r2SCAN predicts that CsBrO3 [R3m] has a splitting of the top two valence bands of 0.11 eV.
r2SCAN predicts that BaBi2B4O10 [P21/c] has an electron mass 3° off the c-axis of 1.0 m_0, an effective mass of electrons along the crystallographic b axis of 1.0 m_0 and an effective electron mass at 3° to the a* axis of 5.5 m_0.
r2SCAN shifted to the HSE06 gap gives Er2Te4O11 [C2/c] a static refractive index n(0) of 2.09, an ion-clamped dielectric constant of 4.36, a n(589 nm) of 2.14, a double refraction at long wavelengths of 0.237, a Δn at 589 nm of 0.263 and an Abbe no. of 27.
r2SCAN+U gives PuCm2O6 [P-3m1] a formation enthalpy of -3.32 eV/atom.
r2SCAN predicts that TiZn2Sn [P4/mmm] has a density of states at the Fermi level of 0.30 per eV per atom.
r2SCAN+rVV10 predicts that NaC10NF14 [P-1] has an electron occupation of the 2p subshell per carbon atom of 2.0, a centre of gravity of the occupied C 2p states with respect to the top of the valence band of -6.92 eV, an electron occupation of the 2p subshell per nitrogen atom of 4.0, a centre of gravity of the occupied N 2p states with respect to the top of the valence band of -2.38 eV, an electron occupation of the 2p subshell per fluorine atom of 5.1 and a centre of gravity of the occupied F 2p states with respect to the top of the valence band of -6.59 eV.
r2SCAN predicts that the rubidium ruthenium fluoride RbRuF6 [R-3m] has a mean Bader basin volume V_Bader of Rb of 25.1 Å^3, a mean Bader basin volume V_Bader of Ru of 9.3 Å^3 and a mean Bader basin volume V_Bader of F of 15.9 Å^3.
r2SCAN gives EuAu2 intermetallic [Imma] a C11 of 122 GPa, a C12 of 40.9 GPa, a C13 of 95.6 GPa, a C22 of 79.3 GPa, a C23 of 42.0 GPa and a C33 of 122 GPa.
r2SCAN gives Sc6PN2S3 [C2/m] a volume per atom of 15.7 Å3/atom.
r2SCAN+U+rVV10 predicts that the manganese iron oxide Mn3FeO8 [R-3m] has an average QTAIM charge of Mn of 2.00 e, an average QTAIM charge of Fe of 1.83 e and an average QTAIM charge of O of -0.98 e.
r2SCAN+U gives V6F13 [P-1] a b-axis hole effective mass of 3.1 m_0.
r2SCAN gives the magnesium nickel phosphide Mg3Ni4P4 [Immm] a λ_dip (reflectance) of 400 nm and a reflectance at the local minimum of the reflection spectrum of 37 %.
r2SCAN+rVV10 predicts that C20H44Li2N4 [P-1] has an effective mass m_n* for electrons 18° away from [1−11] of 1.4 m_0, a m_e* at 17° from the ab-plane normal of 4.6 m_0 and an electron effective mass in a direction tilted 23 degrees from the a axis of 9.2 m_0.
r2SCAN predicts that Zn3AuPdIrZr3 [P-6] has a density of states at the Fermi level of 0.48 per eV per atom.
r2SCAN predicts that Sc2PdSn [P21/m] has a reflectivity for light of wavelength 450 nm of 42 %, a reflectivity for light of wavelength 550 nm of 49 %, a reflectivity for light of wavelength 633 nm of 55 % and a reflectivity for light of wavelength 650 nm of 56 %.
r2SCAN+rVV10 predicts that the barium platinum arsenide BaPtAs2 [P2/m] has a formation enthalpy of -0.97 eV/atom.
r2SCAN+rVV10 gives the cesium iron selenide CsFe2Se3 [Cmcm] a B/G of 1.63, a compressional wave velocity of 2.77 km s⁻¹, a shear wave velocity of 1.61 km s⁻¹, an average elastic wave velocity v_m of 1.79 km s⁻¹, a T_Debye of 176 K and a glass limit of κ_lat of 0.37 W m-1 K-1. Measurements on CsFe2Se3 (Cmcm) find a Debye temperature of 164 K (single crystal, calorimetric, T^3 term of the low-temperature specific heat).
r2SCAN+rVV10 gives the thallium samarium erbium sulfide Tl2SmErS4 [P2/m] a splitting of the top two valence bands of 0.78 eV.
r2SCAN+rVV10 gives C24H42As2Br2Pd [P-1] a mean Bader basin volume V_Bader of Pd of 21.7 Å^3, a mean Bader basin volume V_Bader of C of 10.8 Å^3, a mean Bader basin volume V_Bader of As of 14.9 Å^3, a mean Bader basin volume V_Bader of H of 6.6 Å^3 and a mean Bader basin volume V_Bader of Br of 38.7 Å^3.
r2SCAN predicts that the lithium protactinium oxide LiPaO3 [Pnma] has a b-axis hole effective mass of 0.49 m_0, a hole effective mass along the c axis of 1.8 m_0 and a m_h* (∥ a) of 3.0 m_0.
r2SCAN predicts that Rh2FeSn [I4/mmm] has a DOS at E_F with SOC of 0.27 per eV per atom.
r2SCAN predicts that Zr3Zn3Ga [Imm2] has a formation enthalpy of -0.39 eV/atom.
r2SCAN gives Ba8PdAu2P [P2/m] an average QTAIM charge of Ba of 0.93 e, an average QTAIM charge of Pd of -1.84 e, an average QTAIM charge of Au of -1.82 e and an average QTAIM charge of P of -1.98 e.
r2SCAN gives CuHg2InS4 [Pmn21] a mean Bader basin volume V_Bader of Cu of 14.3 Å^3, a mean Bader basin volume V_Bader of Hg of 25.0 Å^3, a mean Bader basin volume V_Bader of In of 19.3 Å^3 and a mean Bader basin volume V_Bader of S of 26.2 Å^3.
r2SCAN+rVV10 gives ZnYCsTe2Se [Cmcm] an energy above hull (E_hull) of 4 meV/atom, a cohesive energy of the solid of 3.85 eV/atom, a mass density of 5.23 g/cm^3 and a formation energy with SOC of -1.421 eV/atom.
r2SCAN+U+rVV10 shifted to the HSE06 gap predicts that Cs3Mo2Cl9 [P63/mmc] has a static refractive index n(0) of 1.86, an ion-clamped dielectric constant of 3.44, a n(589 nm) of 1.90, a double refraction at long wavelengths of 0.027, a Δn at 589 nm of 0.034 and an Abbe no. of 26.
r2SCAN+U predicts that the sodium cobalt oxide Na4CoO3 [Cc] has a bandgap pressure coefficient α_P of 53.8 meV/GPa, a calculated band gap volume deformation potential of -2.74 eV, a calculated direct-gap volume deformation potential a_V of -2.66 eV, a fractional change in magnetic moment per fractional change in volume of 0.01 and an inverse volume compressibility of 51.0 GPa.
r2SCAN gives Sr2Ga3Ge4 [Cmce] an interband imaginary permittivity ε″ at 0.5 eV of 84, an interband imaginary permittivity ε″ at 0.75 eV of 54, an interband imaginary permittivity ε″ at 1 eV of 42, an interband imaginary permittivity ε″ at 1.25 eV of 38, an interband imaginary permittivity ε″ at 1.5 eV of 38 and an interband imaginary permittivity ε″ at 2 eV of 26.
r2SCAN+rVV10 gives MnHfSe3 [Ama2] an average QTAIM charge of Mn of 1.15 e, an average QTAIM charge of Hf of 2.05 e and an average QTAIM charge of Se of -1.06 e.
r2SCAN with spin–orbit coupling gives the cesium potassium titanium sulfide CsKTiS3 [C2/c] a valence-band spin splitting Δ_v of 0.00 meV, an α (VB spin splitting) of 0.00 eV Å, a SOC-induced conduction-band spin splitting of 0.00 meV and a spin-splitting coefficient α for conduction electrons of 0.00 eV Å.
r2SCAN+rVV10 predicts that the potassium indium plutonium chloride KInPuCl5 [P-1] has a formation enthalpy of -2.04 eV/atom.
r2SCAN+rVV10 shifted to the HSE06 gap gives Sn2SeCl2 [R-3m] an ordinary refractive index at 589 nm of 3.55 and an index of refraction along c at a wavelength of 589 nm of 3.29.